{"formula": "orthorhombic CuHg2AlTe4", "sg": "No. 31", "xc": "EV93", "mean electron effective mass [electron masses]": 0.06}
{"formula": "orthorhombic Pd2CuAuZn", "sg": "No. 63", "xc": "PBEsol", "elastic Debye temperature [K]": 271.4}
{"formula": "Nb2Cr3Fe", "sg": "R-3m", "xc": "r2SCAN", "net magnetic moment [μB per atom]": 0.6}
{"formula": "triclinic C22H4F8O2", "sg": "No. 2", "case": "at p = 6 GPa", "xc": "HSE06+D3(BJ)", "volume [Å³ per atom]": 9, "measured": "C22H4F8O2 (P-1) at ambient pressure: volume 11.08 Å³/atom (296 K, diffraction)"}
{"formula": "Au5Zn", "sg": "P-62m", "case": "-1.5% uniaxial strain along [0001]", "xc": "r2SCAN", "density of states within about 0.2 eV of the Fermi level [states/eV per atom]": 0.258, "energy relative to the unstrained cell [meV/atom]": 0.720, "uniaxial stress, positive in tension [GPa]": -0.687}
{"formula": "hexagonal ReRu3", "sg": "No. 194", "xc": "r2SCAN", "bulk modulus [GPa]": 356}
{"formula": "trigonal W3ZrS7Te", "sg": "No. 156", "xc": "GFN1-xTB (tight binding)", "remark": "doubtful: it relaxed to a cell whose proportions differ from the given one's by over 8%", "volume [Å³ per atom]": 18}
{"formula": "rock-salt HfN", "sg": "No. 225", "xc": "PBEsol", "volume [Å³ per atom]": 11, "measured": "volume 11.53 Å³/atom (diffraction)"}
{"formula": "orthorhombic Cu2SnSb", "sg": "No. 38", "xc": "PET-OMat-S (machine-learned potential)", "elastic Debye temperature [K]": 210.2}
{"formula": "rhombohedral Rh4Sb4SeS3", "sg": "No. 146", "case": "ε_biax = +3% in the (0001) plane", "xc": "SCAN+rVV10", "hole mass (harmonic mean over directions) [m_e]": 0.380}
{"formula": "cubic SrP6", "sg": "No. 221", "xc": "PBEsol", "formation energy [eV per atom]": 0.5}
{"formula": "tetragonal Ag2CdGeTe4", "sg": "No. 121", "case": "-4.5% strain along the [100] axis, no transverse cell relaxation", "xc": "HSE06", "calculated band gap [eV]": 0.5}
{"formula": "monoclinic SnPt2Se6", "sg": "No. 12", "case": "-1% uniaxial deformation along [010]", "xc": "r2SCAN+D3(BJ)", "volume [Å³ per atom]": 23}
{"formula": "cubic Ba2CrNbO6", "sg": "No. 225", "case": "+1.6% strain along the [111] axis, no transverse cell relaxation", "xc": "r2SCAN+rVV10", "remark": "not the ground state", "net magnetic moment [μB per atom]": 0.3}
{"formula": "tetragonal Y2Rh5P2", "sg": "No. 123", "xc": "LDA", "remark": "doubtful", "density of states within about 0.2 eV of the Fermi level [states/eV per atom]": 0.480}
{"formula": "monoclinic K2Sn2O5", "sg": "No. 12", "xc": "r2SCAN", "onset of strong absorption (10 per μm) [eV]": 3.415, "reflectance at 589 nm [%]": 10.03, "refractive index at 589 nm": 1.925, "extinction coefficient at 589 nm": 0.057, "refractive index at 193 nm": 1.667, "extinction coefficient at 193 nm": 0.393}
{"formula": "monoclinic ordered HfS1.5Te0.5", "sg": "No. 12", "case": "+2% strain along the [010] axis, no transverse cell relaxation", "xc": "r2SCAN+D3(BJ)", "calculated band gap [eV]": 0.4}
{"formula": "trigonal BaRhSbO6", "sg": "No. 163", "xc": "r2SCAN", "calculated band gap [eV]": 0.3}
{"formula": "tetragonal ordered Mg0.5Hg0.5Se", "sg": "No. 122", "xc": "TM", "volume [Å³ per atom]": 27}
{"formula": "orthorhombic NbFe2B4", "sg": "No. 71", "xc": "SevenNet-0 (machine-learned potential)", "shear modulus (Hill average) [GPa]": 65.36, "Young's modulus (Hill average) [GPa]": 180.8, "Poisson's ratio (Hill average)": 0.383, "longitudinal speed of sound in a polycrystal [km/s]": 7.201, "transverse speed of sound in a polycrystal [km/s]": 3.131, "elastic Debye temperature [K]": 509.6}
{"formula": "CsBrF6", "sg": "R-3m", "xc": "PBEsol", "bulk modulus [GPa]": 11}
{"formula": "cubic In6Al2O", "sg": "No. 225", "xc": "vdW-DF2", "lowest optical phonon at the zone centre (negative if imaginary) [cm⁻¹]": -36.27}
{"formula": "tetragonal Rb", "sg": "No. 139", "xc": "LDA (VWN)", "remark": "doubtful: it includes the strain energy of another functional's geometry", "energy relative to the bcc structure [meV/atom]": 0.060}
{"formula": "monoclinic MnPd2Co3", "sg": "No. 12", "xc": "PBEsol", "remark": "doubtful: two programs disagree under PBEsol", "density of states within about 0.2 eV of the Fermi level [states/eV per atom]": 1.318}